First-principles data

cesium tetrafluoroantimonate(III) (CsSbF4) (C2, No. 5), (100) surface plane, 15.1 Å slab / DFT (LDA) / theoretical band gap 4.07 eV
zirconium diselenide (ZrSe2) (P6_3mc, No. 186) / r2SCAN+D3(BJ) / theoretical band gap 0.77 eV [lab value: ZrSe2 (C6 (CdI2 type), P-3m1): optical gap 1.2 eV (298 K)]
Zr3SSe5 (P31m, No. 157), 2D slab, 1L nanosheet / HSEsol / theoretical band gap 1.25 eV
Zr5Ru (C2/m, No. 12), (100) surface plane, 5.1 Å slab / DFT-r2SCAN / theoretical band gap 0.00 eV
PtNi2Si3 (R3m) / DFT-HSE06 / theoretical band gap 0.00 eV
PbCdSn2S4 (Pm, No. 6) / HISS / theoretical band gap 0.52 eV
MgRh2Zn2, thin film exposing the (100) face, about 14 Å thick, orientation given in the ordered crystal's axes, with cadmium in place of the outermost zinc / DFT-PBEsol / theoretical band gap 0.00 eV
CaAuIn2 (Cmcm, No. 63), (001) surface plane, 11.3 Å slab / HISS+SOC / theoretical band gap 0.00 eV [lab value: bulk CaAuIn2 (Cmcm): band gap 0 eV (metallic, no gap)]
Sc2Pd2Ge3 (Cmcm, No. 63) / MVS / theoretical band gap 0.00 eV
OsTe2 (Pnnm) / DFT-r2SCAN / theoretical band gap 0.75 eV
ZrTa5Ru6 (P2/m), (001) surface, 13.6 Å film / DFT-r2SCAN / theoretical band gap 0.00 eV
Zr2SSe2Te (Cm, No. 8), 2D slab, 2 monolayers / HSE06+D3(BJ) / theoretical band gap 0.39 eV
ordered Si0.5Ge0.5O2 (C2, No. 5) / DFT-HSE06 / theoretical band gap 6.26 eV
scheelite-type ScVO4 (I41/a), (101) surface, 4.4 Å film / HISS / theoretical band gap 5.66 eV [lab value: bulk ScVO4 (I41/amd): optical gap 3.49 eV (77 K, lowest band of the luminescence excitation spectrum)]
Hf2Zr2Nb3N7 (C2/m, No. 12) / HSE12+SOC / theoretical band gap 0.00 eV
Ag4Zn2TiGeSe8 (C2, No. 5) / AK13 / theoretical band gap 1.49 eV
MnRuCoGa (F-43m, No. 216), (110) surface plane, 8.2 Å slab / DFT-HSE06 / theoretical band gap 0.00 eV
Cu3AgIn4Te8 (R3m, No. 160) / DFT-HSE06 / theoretical band gap 0.00 eV
LaFeGe3 (I4mm) / DFT-PBEsol / theoretical band gap 0.00 eV
Zr3CoGe2 (Pnma, No. 62), (001) surface plane, 15.6 Å slab / DFT (LDA) / theoretical band gap 0.00 eV
PoGa2Se4 (I4/m) / DFT-HSE06 / theoretical band gap 2.14 eV
L12 FePd3 (Pm-3m), (311) surface, 4.6 Å film / HSE03 / theoretical band gap 0.00 eV [lab value: bulk FePd3 (Pm-3m): band gap 0 eV (a metal, no gap)]
Fr3FeF6 (Fm-3m, No. 225), (110) surface plane, 6.8 Å slab / sX-LDA / theoretical band gap 6.62 eV
Ti2RuNiGe2 (Pmn21) / DFT-r2SCAN / theoretical band gap 0.00 eV